Simulation summary

With DFT (r2SCAN), we obtain for monoclinic Al7P4As2Sb (space group Cm) (remark: doubtful: it includes the strain energy of another functional's geometry) a heat of formation of -0.63 eV per atom.

With MACE-MPA-0 (machine-learned potential), we obtain for orthorhombic Sc2AuZnGe2 (space group Pmm2) an atomic volume of 18.4 Å3/atom.

With DFT (PBEsol), we obtain for MnCr2S4 (space group C2/m) (+2.4% uniaxial strain along [010]) a theoretical VBM–CBM gap of 0.00 eV.

Calculations on Pb2HfTiO6 (space group Pmm2) with DFT (PBE) (remark: doubtful) yield an average electron effective mass of 1.18 m_e.

Calculations on rhombohedral HfSnO4 (space group R-3m) (pressure: 2.5 GPa) with DFT (PBEsol) yield a static dielectric constant of 24.5.

With PBE+rVV10L+U, we obtain for monoclinic ordered Ge0.25Si0.75O2 (space group C2) an average electron effective mass of 0.59 m_e.

With optB88-vdW, we obtain for rhombohedral Y2PbSnO6 (space group R32) a heat of formation of -2.56 eV per atom.

Calculations on monoclinic ordered Sn0.125Si0.875C (space group Cm) with DFT (PBEsol) yield an orientationally averaged effective hole mass (harmonic average) of 0.648 m_e.

With HSE06@PBE, we obtain for trigonal ordered Ga0.5Al0.5As (space group P3m1) (ε_biax = +1% in the (0001) plane) a theoretical VBM–CBM gap of 1.28 eV.

With DFT (PBEsol), we obtain for rhombohedral LuYAl2O6 (space group R32) (ε_biax = +1% in the (10-10) plane) (remark: doubtful: the cells may differ in a second way, such as a distortion that only some of them made, so their differences needn't come from the stated change) a strain energy per atom of 1.203 meV per atom and a half-trace of the in-plane stress tensor (compression negative) of 2.802 GPa.

When Cu2FeSnS4 (I-42m) is measured, the formation enthalpy is -417.3 kJ/mol, or -0.5406 eV/atom (298.15 K, calorimetry of reaction from binary sulfides). Calculations on Cu2FeSnS4 (space group I-42m) with SevenNet-0 (machine-learned potential) yield a heat of formation of -0.36 eV per atom.

With DFT (PBEsol), we obtain for monoclinic In2GaN3 (space group Pm) (uniaxial strain ε = +2.4% along [010]) an atomic volume of 14.2 Å3/atom.